DFT results

With LDA, we obtain for fluorite hafnium oxide a cell volume per atom of 10.2 Å^3/atom. Experimentally, HfO2 (Fm-3m) has a volume of 11.15 Å³/atom (diffraction).